* Ca2MgRh4As3 (P-4m2), Si substituting for As (4-fold site), 1 in 12: DFT (PBEsol) electronic density of states near the Fermi level (within about 0.4 eV) 0.447 states/eV per atom
* tetragonal SrPdAuSi2 (I-4m2, No. 119), (1 0 0)-oriented surface, 6.5 Å film: HISS calculated energy gap 0.00 eV
* Cr2Rh5, (001) thin film, about 10 Å thick ({11-23} on the underlying hexagonal axes), with Au for the outermost Rh: N12 (remark: doubtful) electronic density of states near the Fermi level (within about 0.2 eV) 1.227 states/eV per atom, DOS spin polarization near E_F 5.46 %, largest on-site spin moment 2.514 μB
* SrMgH4 (Cmc21), (010) surface, 13.3 Å film: MACE-MPA-0 (machine-learned potential) surface energy 0.49 J/m^2
* trigonal PdAu3In3Sn3 (P3m1, No. 156), point defect Pd(Sn)× (6-fold site), 30-atom cell: HISS (remark: doubtful) electronic density of states near the Fermi level (within about 0.4 eV) 0.310 states/eV per atom
* triclinic CuWO4 (P-1, No. 2), point defect Y(W), 1 in 4: hybrid DFT (HSE06) (remark: not the ground state; doubtful) calculated largest gap near E_F 1.685 eV; vs experimental value: undoped CuWO4 (triclinic, wolframite-related, P-1): band gap 2.3 eV (300 K, optical absorption)
* In7GaP7Sb (Cm), neutral P interstitial, 32-atom cell: DFT (r2SCAN) maximum atomic displacement in the host lattice 0.954 Å
* orthorhombic TiV2Si6 (C222, No. 21), (0 0 1)-oriented surface, 6.4 Å film: DFT-LDA net magnetization 0.22 μB per atom